Simulation summary

## β-MoSi2 (#180), shear strain of +5.4% between the [1-100] and [0001] directions
PBEsol results
remark: without LO-TO splitting
highest zone-center phonon: 420 cm-1
expt.: unstrained MoSi2 (I4/mmm): highest zone-centre phonon 440 cm⁻¹ (Raman scattering)

## YP5 (#11), uniaxial strain ∥ [010]: +1.6%, transverse dimensions constant
HSE06 results
remark: without LO-TO splitting
highest zone-center phonon: 514 cm-1

## Ca2SnSe2S (Imm2), +2.25% biaxial strain in the (001) plane
rSCAN results
energy relative to the unstrained cell: 8.120 meV/atom
mean in-plane stress, positive in tension: 2.221 GPa

## Cu2Al2S3Te (#5), +2.25% (100) biaxial strain, out-of-plane dimension fixed
DSH results
calculated band gap: 2.89 eV